First-principles data

cubic FeNbSb (F-43m); BLYP; calculated bandgap 0.53 eV [experiment: band gap 0.41 eV (room-temperature FTIR reflectance)]
L12 Al3Li; B3LYP; shear modulus (isotropic average) 35.4 GPa; Young's modulus (isotropic average) 88.3 GPa; orientation-averaged Poisson's ratio 0.246; C11 139 GPa; C12 17.6 GPa; C13 17.6 GPa
orthorhombic ScSI (Pmmn); vdW-DF-cx; cell volume per atom 28.8 Å³/atom
monoclinic Ti3O7H2 (C2/m); PBE; cell length a 16.356 Å; lattice parameter c 9.534 Å; unit-cell angle β 99.70 deg
CsYCdSe3 (Cmcm), on the r2SCAN+rVV10 structure; evGW0; calculated bandgap 3.90 eV [experiment: optical gap 2.54 eV (for light along the 11.1 Å axis, at an unstated temperature, by optical absorption, on a single crystal)]
M-type hexaferrite Fe12BaO19; B3LYP; cell length a 5.933 Å; lattice parameter c 23.423 Å [experiment: a = 5.89, c = 23.215 Å (magnetoplumbite, powder, 298 K, XRD Rietveld)]
La3Se4 (I-43d); r2SCAN; net spin moment 0.00 μ_B/atom
quartz-type GeO2; r²SCANh; ΔEf -1.78 eV atom⁻¹ [experiment: formation enthalpy -131.7 kcal/mol (quartz type)]
tetragonal Ti2Na2Sb2O (I4/mmm); PBEsol; cell length a 4.088 Å; lattice parameter c 16.700 Å [experiment: a = 4.144, c = 16.561 Å (anti-K2NiF4 type)]
B19 TiPt (Pmma); MS2; net spin moment 0.00 μ_B/atom
rock-salt EuSe (Fm-3m); B3LYP; shear modulus (isotropic average) 29.1 GPa; Young's modulus (isotropic average) 70.6 GPa; orientation-averaged Poisson's ratio 0.213; C11 94.4 GPa; C12 14.3 GPa; C13 14.3 GPa [experiment: C11 116 GPa (cubic, 77 K), C12 12 GPa (cubic, 77 K)]
forsterite (Mg2SiO4) (Pnma), based on the r2SCAN crystal structure; r²SCAN0; calculated Eg^dir 7.91 eV [experiment: band gap 8.7 eV (forsterite, 300 K, normal-incidence specular reflectance)]
rock-salt VO (Fm-3m); optB88-vdW (remark: in its own antiferromagnetic order); net spin moment 0.00 μ_B/atom
tetragonal Ti2Na2As2O (I4/mmm); optB86b-vdW; spin moment of titanium 0.07 Bohr magnetons
tetragonal SnF4 (I4/mmm); MS2; ΔEf -2.33 eV atom⁻¹ [experiment: formation enthalpy -1188 kJ/mol (298.15 K)]
ZnTe; AM05; bulk modulus B 47 GPa [experiment: bulk modulus 51 GPa]
rhombohedral AlPrO3; PBE (remark: of the electrons alone, at long wavelengths); n 2.15; double refraction 0.0260
orthorhombic AgCs2F4 (Cmce); r²SCAN0; calculated bandgap 3.89 eV [experiment: AgCs2F4 (phase not stated): optical gap 2.2 eV (optical absorption)]
cubic KF (Fm-3m), based on the r2SCAN crystal structure; HISS; calculated bandgap 9.41 eV [experiment: band gap 10.9 eV (rocksalt, 80 K, direct, Γ15(3/2)-Γ1 interband threshold, optical absorption)]
B1 LaN; revPBE+D3; cell length a 5.262 Å [experiment: a = 5.3 Å (NaCl type)]
Bi2Mo2O9 (P21/c); HSE06+D3 (remark: D3 may have made this false); cell volume per atom 14.4 Å³/atom [experiment: volume 14.81 Å³/atom (diffraction)]
cubic Laves phase Al2Sc; revPBE+D3; cell length a 7.447 Å [experiment: a = 7.579 Å (MgCu2 type)]
monoclinic GdNO5H2 (P21); PBEsol; cell volume per atom 9.9 Å³/atom [experiment: volume 10.11 Å³/atom (296 K, diffraction)]
Tl2Te3 (Cc); HSE06+D3; ΔEf -0.14 eV atom⁻¹ [experiment: Tl2Te3 (C2/c): formation enthalpy -90.2 kJ/mol, or -0.187 eV per atom (at 298 K, by electromotive force measurements)]
InTi2C MAX phase; HSEsol; bulk modulus B 152 GPa [experiment: bulk modulus 148 GPa (MAX phase)]
tetragonal Sn2ZnK2Se6 (P4/ncc); LDA; ΔEf -0.69 eV atom⁻¹
CrCl2 (Pnnm); r²SCAN+U; ΔEf -1.35 eV atom⁻¹ [experiment: formation enthalpy -97.3 kcal/mol (298 K)]
langbeinite-type Tl2Cd2S3O12; r²SCAN+rVV10; shear modulus (isotropic average) 22.5 GPa; Young's modulus (isotropic average) 56.9 GPa; orientation-averaged Poisson's ratio 0.265; C11 71.5 GPa; C12 24.8 GPa; C13 24.8 GPa [experiment: C11 78 GPa (I (cubic), single crystal, Brillouin scattering), C12 30.6 GPa (I (cubic), single crystal, Brillouin scattering)]
low-temperature argyrodite SnAg8Se6; PBE0 (remark: it relaxed far from the starting structure); cell length a 8.047 Å; lattice parameter b 7.915 Å; lattice parameter c 11.127 Å [experiment: a = 11.07 Å (β', 298 K, on the paper's own axes)]
orthorhombic VMg2BiO6 (Pnma); PBE+D3 (remark: of the electrons alone, at long wavelengths); n 2.01; double refraction 0.157
rock salt EuS; rev-vdW-DF2; ΔEf -2.30 eV atom⁻¹ [experiment: formation enthalpy -106.7 kcal/mol (298 K)]
trigonal In3Pd2 (P-3m1); PBE0; ΔEf -0.67 eV atom⁻¹ [experiment: formation enthalpy -276.2 kJ/mol, or -0.5726 eV/atom (powder, 320 K, liquid-tin solution calorimetry)]